Computed values

PBE gives SrAg$_5$ (space group P6/mmm) a density ρ of 7.77 g cm⁻³, a formation energy with respect to competing phases of -32 meV/atom, a cohesive energy per atom of 2.57 eV per atom and a N(E$_F$) of 0.39 per eV per atom. In the lab, SrAg5 (P6/mmm) shows a density of 8.16 g/cm³ (hexagonal). r2SCAN predicts that CaGeF$_6$ (space group Pna2$_1$) has a clamped-ion permittivity ε$_∞$ computed with the r2SCAN functional of 2.04. r2SCAN+U predicts that Cu$_2$NiO$_4$ (space group C2/c) has a net spin moment of 0.00 μB per atom. r2SCAN gives Nb(BF$_4$)F$_4$ (space group P-42$_1$m) a volume of 14.9 A^3/atom. r2SCAN+U predicts that BaUTiO$_6$ (space group P4/nmm) has a net spin moment of 0.00 μB per atom. r2SCAN+rVV10 predicts that Gd1 I5 Zn1 (space group Cc, No. 9) has a calculated band gap of 2.31 eV. r2SCAN+U predicts that Sr$_3$Mn$_3$Mo$_2$O$_{12}$ (space group P1) has a largest local moment of 4.21 μ_B, a magnetisation μ$_{0M}$ of 0.00 T and a lowest energy among non-FM spin configurations, referenced to FM of -12 meV per magnetic atom. r2SCAN+U predicts that K$_6$Mn$_7$Sb$_3$O$_{18}$ (space group P1) has a density ρ of 4.43 g cm⁻³ and a formation energy with respect to competing phases of 37 meV/atom. r2SCAN+D4 predicts that CuTeSeCl (space group P2$_1$/c) has a formation energy per atom of -0.39 eV per atom. r2SCAN gives LiMnTe$_2$ (space group P3m1) a volume of 30.5 A^3/atom. r2SCAN+rVV10 predicts that BaTiTe$_3$ (space group Pnma) has a density ρ of 5.99 g cm⁻³, a formation energy with respect to competing phases of 40 meV/atom, a cohesive energy per atom of 4.23 eV per atom and a N(E$_F$) of 0.139 per eV per atom. HSE06 predicts that RbIn(SeO$_4$)$_2$ (space group R-3) has a formation energy per atom of -1.12 eV per atom. HSE06 predicts that Lu4O5S (space group P-3m1) has a calculated direct gap E$_g$^dir of 4.34 eV. r2SCAN+U gives Sr$_{10}$Mn$_7$Re$_8$O$_{44}$ (space group P-3) a volume of 14.2 A^3/atom. r2SCAN gives BaMnZnP$_2$ (space group P4$_2$/mmc) a volume of 21.3 A^3/atom. HSE06 gives delafossite CuTaN$_2$ a calculated band gap of 1.62 eV. Experimentally, CuTaN2 (R-3m) has an optical gap of 1.5 eV (powder, diffuse reflectance).